Within DFT (PBEsol), Rh₂Al₃P (P4̄m2) is found to have a formation enthalpy of -0.63 eV/atom. K₂AgSbS₃ (Cm) was studied in HSE06 hybrid DFT, where its magnetic moment equals 0.00 μB/atom. Na₇Pd₄As (P3m1) was studied in DFT (PBEsol), where its theoretical E_gap equals 0.00 eV. Within r2SCAN meta-GGA, MgPtGa₂ (Fm3̄m) is found to have an average C_abs/V of a small sphere in water (λ = 700–1350 nm) of 5.2 μm² per μm³ and an average C_abs/V of a small sphere in water (λ = 400–700 nm) of 12.7 μm² per μm³. Mn3SeS2 (I4/mmm) was studied in HSE06+D3, where its theoretical E_gap equals 2.50 eV. HoAgSb₂ (P4/nmm) was studied in DFT (PBEsol), where its smallest principal plasma frequency equals 2.95 eV, its largest principal plasma frequency equals 5.68 eV, its rms group velocity of electrons at the Fermi energy equals 8.70 10⁵ m/s, its product of bulk resistivity and electron mean free path equals 19.6 10⁻¹⁶ Ω m², its (ρλ)_min (best transport axis) equals 15.5 10⁻¹⁶ Ω m² and its ρλ along the worst axis equals 41.1 10⁻¹⁶ Ω m². Within DD-r2SCANH with spin-orbit coupling, LuThO₃I (P4/nmm) is found to have a theoretical E_gap of 4.92 eV. Within r2SCAN meta-GGA, Cs₄CaF₆ (R3̄m) is found to have a formation enthalpy of -3.22 eV/atom. Within r2SCAN+rVV10, PaTe (Pm-3m) is found to have a maximum local magnetic moment of 1.14 Bohr magnetons, a μ_0M_s of 0.00 T, an absolute spin polarisation at the Fermi level of 0.0 % and a ferromagnetic stabilization energy relative to the lowest competing magnetic order of -33 meV per magnetic atom. As measured, TaSiAs (P4/nmm) has a volume of 16.03 Å³/atom (diffraction). TaSiAs (P4/nmm) was studied in r2SCAN+rVV10, where its atomic volume equals 16.0 Å³ per atom. Tl₂O (dithallium oxide) (R3̄m) was studied in HSE06 hybrid DFT, where its theoretical E_gap equals 0.94 eV. LiCu₄As (Cmcm) was studied in r2SCAN+rVV10, where its spectral bandwidth of optical hyperbolicity equals 0.00 eV, its chroma in the L*a*b* color space equals 8, its lightness L* equals 81, its a* (+ red, − green) equals -1, its CIE b* equals 8 and its lowest plasma energy Ep over electric-field directions equals 2.81 eV. K₂TaSbO₆ (Fm3̄m) (compare: mixture) was studied in RPBE, where its RPBE band gap equals 2.04 eV. BaCu₂P₂ (I4/mmm) was studied in r2SCAN+rVV10, where its magnetic moment equals 0.00 μB/atom. As measured, HgIn2Se4 (I-4) has a band gap of 1.45 eV. HgIn₂Se₄ (mercury indium selenide) (C2/m) was studied in HSE06+D3, where its theoretical E_gap equals 1.00 eV. Within r2SCAN with independent particles and HSE06's gap, ScSBr (Pmmn) is found to have an ion-clamped dielectric constant within the independent-particle approximation (IPA) of 4.90, an Abbe number Vd of 11.7, a variation of the optical absorption onset with polarisation of 0.40 eV, a photovoltaic efficiency limit for an absorber thickness of 500 nm of 1.8 % and an absorption coefficient at 589 nm of 0.00 per μm.